First-principles data

compound & space group & case & method & remark & result & experiment \\
\hline
CoNi3Ge2Si2 & Pm & +2.25% shear strain between [001] and [010] & GGA-PBEsol & - & mean distance to the nearest neighbour 2.281 Å; shortest distance from Co to its first shell of neighbours 2.242 Å; longest distance from Co to its first shell of neighbours 2.768 Å & - \\
hexagonal-diamond germanium & P6$_3$/mmc & biaxial ε$_∥$ = +2.4%, (10-10) plane & PET-OMat-S (machine-learned potential) & - & energy relative to the unstrained cell 10.03 meV/atom; mean in-plane stress, positive in tension 2.774 GPa & - \\
Hg$_6$SeS$_2$Te$_3$ & P31m & under biaxial strain of -2.25% in the (10-10) plane, other dimensions fixed & GGA-PBEsol & doubtful & energy relative to the unstrained cell 10.52 meV/atom & - \\
FePt$_2$Cu & P4/mmm & - & GGA-PBE & not the ground state; doubtful: it includes the strain energy of another functional's geometry & energy of formation -0.15 eV per atom & - \\
Sn2SSe & R-3m & on the lattice of Pb2SSe & GGA-PBE & - & elastic constant C44 31.63 GPa; Poisson's ratio (Hill average) 0.215; longitudinal speed of sound in a polycrystal 3.714 km/s; transverse speed of sound in a polycrystal 2.237 km/s; elastic Debye temperature 241.0 K & - \\
Ta2VNb3C6 & C2/m & +1.5% biaxial strain in the (100) plane & r²SCAN & - & longest distance from V to its first shell of neighbours 2.216 Å; strain normal to the (100) plane -0.573 % & - \\
rock-salt magnesium telluride & - & ε_[111] = -1%, uniaxial & GW (G0W0@PBEsol) & - & calculated band gap 1.12 eV & unstrained MgTe (F-43m): band gap = 3.6 eV \\
CoNiCu & P3m1 & - & GGA-PBE & - & net moment 0.72 μB per atom & - \\
Fe$_3$Co$_4$PtPd$_4$ & Pmm2 & biaxial ε$_∥$ = -0.75%, (010) plane & GGA-PBEsol & - & density of states within about 0.4 eV of the Fermi level 0.847 states/eV per atom; spin polarisation near the Fermi level -53.90 %; largest spin moment on one atom 2.966 μB; energy relative to the unstrained cell 1.273 meV/atom; mean in-plane stress, positive in tension -2.118 GPa & - \\
TaReSe$_3$Te & P3m1 & - & rev-vdW-DF2 & - & energy of formation -0.31 eV per atom & - \\
Nb$_2$W$_2$Se$_7$Te & Cm & biaxial ε$_∥$ = -3%, (100) plane & DFT-LDA & - & energy relative to the unstrained cell 24.33 meV/atom; mean in-plane stress, positive in tension -6.126 GPa & - \\
Fe2Ni3 & I4/mmm & - & PET-OMat-S (machine-learned potential) & - & energy of formation 0.02 eV per atom & - \\
In$_3$P$_2$Sb & Imm2 & - & GGA-PBE & - & volume 29.5 Å³ per atom & - \\
Si$_2$CGe & I-42d & biaxial ε$_∥$ = -1%, (001) plane & r²SCAN & - & mean electron mass 0.24 electron masses & - \\
CuPt-ordered InGaAs$_2$ & R3m & biaxial ε$_∥$ = +2.4%, (0001) plane & LAK & - & energy relative to the unstrained cell 11.90 meV/atom; mean in-plane stress, positive in tension 2.789 GPa & - \\
AlB2-type hafnium diboride & - & +3% [0001] uniaxial strain, lateral dimensions fixed & PET-OMat-S (machine-learned potential) & without LO-TO splitting & top optical phonon 790 cm⁻¹ & - \\